## C10H12N2 (P21/c)
G0W0+BSE results
refractive index at 589 nm with excitons: 1.751

## C46H26Br6N8O12 (P-1), at 2 GPa
rVV10 results
longest distance from N to its first shell of neighbours: 1.354 Å
change in volume: -9.675 %

## triclinic Pb4Sr2O4BrCl3 (P1, #1)
HSE06 hybrid DFT results
theoretical band gap: 3.37 eV

## monoclinic ZrPbSi2O7 (C2, #5)
DFT (PBEsol) results
remark: doubtful
hole mass (harmonic mean over directions): 1.888 m_e

## tetragonal Pt7Ta (I4/mmm, #139)
AM05 results
remark: doubtful: it includes the strain energy of another functional's geometry
formation energy: -0.41 eV/atom

## orthorhombic Zn3HgMgSe5 (Imm2, #44)
HSE06 hybrid DFT results
formation energy: -0.85 eV/atom

## tetragonal MnNaCs2ClF5 (I4mm, #107)
PET-OMat-S+D3(BJ) (machine-learned potential) results
volume: 19.8 Å³/atom

## TlTaF8 (Amm2)
GW (G0W0 from r²SCAN) results
theoretical band gap: 3.97 eV

## Cu5Au2Al (I4/mmm)
MACE-MPA-0 (machine-learned potential) results
remark: without LO-TO splitting
highest zone-center phonon: 276 cm-1

## Ga7AlTeSe7 (P3m1), at 2 GPa
evGW0@PBEsol results
theoretical band gap: 1.33 eV

## rhombohedral MgCN2 (R-3m, #166)
B3LYP results
theoretical smallest direct gap: 6.319 eV

## trigonal Pb5C3Ge2 (P3m1, #156)
rev-vdW-DF2 results
volume: 25.2 Å³/atom

## tetragonal InTiSc2 (P4/mmm, #123), fixed Sc2ZrIn cell
r2SCAN meta-GGA results
elastic Debye temperature: 315.9 K

## Li2MgSiS4 (I-4), +2% biaxial strain in the (001) plane
PET-MAD-S 1.6 (machine-learned potential) results
volume: 20.5 Å³/atom

## tetragonal MoCaO4 (P4/nbm, #125)
r2SCAN meta-GGA results
theoretical smallest direct gap: 3.296 eV
observed: MoCaO4 (tetragonal scheelite, I41/a): band gap 3.79 eV (powder, UV-vis diffuse reflectance)

## trigonal MnAs2Se2 (P-3m1, #164)
rev-vdW-DF2 results
remark: doubtful
spin polarisation near the Fermi level: -19.19 %

## orthorhombic CoFePt2 (Imm2, #44)
EAM (force field) results
remark: doubtful: it relaxed to a cell whose proportions differ from the given one's by over 8%
volume: 12.3 Å³/atom

## trigonal Mo4TaS6Se4 (P3m1, #156)
r²SCAN+rVV10 results
volume: 19.2 Å³/atom

## hexagonal AgCuGa2O4 (P-6m2, #187)
B3PW91 results
theoretical smallest direct gap: 3.302 eV

## tetragonal Zn8Si (I4/mmm, #139)
DFT (PBEsol) results
remark: doubtful: the k-mesh, or the interpolation on it, may be too coarse
density of states within about 0.2 eV of the Fermi level: 0.273 states/eV per atom

## PbMn2Cl6 (P-31m)
vdW-DF2 results
largest spin moment on one atom: 4.393 μB
magnetocrystalline anisotropy (positive for an easy axis): -0.043 meV/atom
magnetocrystalline anisotropy per volume (positive for an easy axis): -0.277 MJ/m³
orbital moment of the most magnetic element: 0.006 μB

## orthorhombic KCNSe (Pbcm, #57)
DFT (PBEsol) results
lowest optical phonon at the zone centre (negative if imaginary): 42.38 cm⁻¹
mean electronic relative permittivity: 3.207
long-wavelength refractive index (mean over directions): 1.791

## orthorhombic GaZnF5 (Immm, #71)
HSE06 hybrid DFT results
volume: 12.7 Å³/atom

## rhombohedral Zr3O (R32, #155)
r2SCAN meta-GGA results
formation energy: -1.55 eV/atom